## MoSSe, chlorine incorporated on the selenium sublattice in a sheet, x_Cl = 12.5%
r2SCAN meta-GGA results
CBM depth below vacuum: 4.3 eV

## Sn4PbSe5(110) slab (space group I4/mmm), film 6.0 angstroms in thickness
r2SCAN meta-GGA results
ionization energy: 4.2 eV

## monoclinic silver(I) carbonate
GGA-PBE results
average volume per atom: 14 Å3/atom
lab value: volume = 12.57 Å³/atom (diffraction)

## ZnSn2O3(100) slab (space group C2/m), film 4.4 angstroms in thickness
DFT-LDA results
remark: doubtful: it includes the strain energy of another functional's geometry
E_surf: 0.7 J m-2

## α-germanium(001) slab, film thickness: 13.0 Å, termination: H
GGA-PBE results
slab thickness between the outermost non-H nuclei: 11.40 Å
closest contact distance among atoms other than hydrogen: 2.473 Å

## SiGe2N4(010) slab (space group P2_1/m), film 4.5 angstroms in thickness
WC results
calculated lowest direct band-gap energy E_dir: 0.582 eV

## B2 rhodium aluminide (space group Pm-3m)
GGA-PBE results
a-axis lattice constant: 3.001 Å
density: 7.978 g/cc
mean nearest-neighbor separation: 2.599 Å
minimum interatomic distance: 2.599 Å
lab value: a = 2.986 Å (CsCl type), density = 8.1 g/cm³ (X-ray)

## Ge2BiSbTe5 (space group Cm)
HSE06 hybrid DFT results
calculated lowest direct band-gap energy E_dir: 0.387 eV

## ZnMgSe2(11-20) slab (space group R3m), film 12.2 angstroms in thickness
SevenNet-l3i5+D3(BJ) (machine-learned potential) results
E_surf: 0.6 J m-2

## Fe2CoNi (space group Pmmm)
DFT-LDA results
mean density of states in a window of roughly ±0.2 eV centred on EF: 1.330 states/eV per atom
average vF: 2.458 10⁵ m/s
spin polarisation in the vicinity of the Fermi level: -9.60 %
highest spin magnetic moment among all atomic sites: 2.406 μ_B

## Cd3Be3S5Se (space group P3m1), neutral Cd vacancy (site 2 of 3), 36-atom cell
GGA-PBEsol results
remark: doubtful: the moment doesn't fit the electron count, so bands are partly filled on this k-mesh
cell spin magnetic moment: 0.753 μ_B
highest spin magnetic moment among all atomic sites: 0.151 μ_B

## Ni2GeSi(010) slab (space group Pmn2_1), film 10.8 angstroms in thickness
DFT-LDA results
remark: doubtful: it includes the strain energy of another functional's geometry
E_surf: 2.1 J m-2

## HfSSe (space group P3m1), sheet, 1 layer
r2SCAN+rVV10 results
calculated band-gap energy: 1.2 eV

## Ge4STe3 (space group Pm), neutral germanium-on-tellurium antisite (site 3 of 3), 32-site supercell, all Δμ = 0 relative to the elemental phases
r2SCAN meta-GGA results
remark: doubtful
E_form: 1.4 eV

## barium monosilicide (BaSi), slab model of the (100) surface, thickness ≈ 7 Å
vdW-DF-cx results
work function Φ: 2.0 eV

## LiSbTe2 (space group P-3m1), (10-10) surface, 14.8 Å film
GGA-PBE results
remark: doubtful: it includes the strain energy of another functional's geometry
E_surf: 0.2 J m-2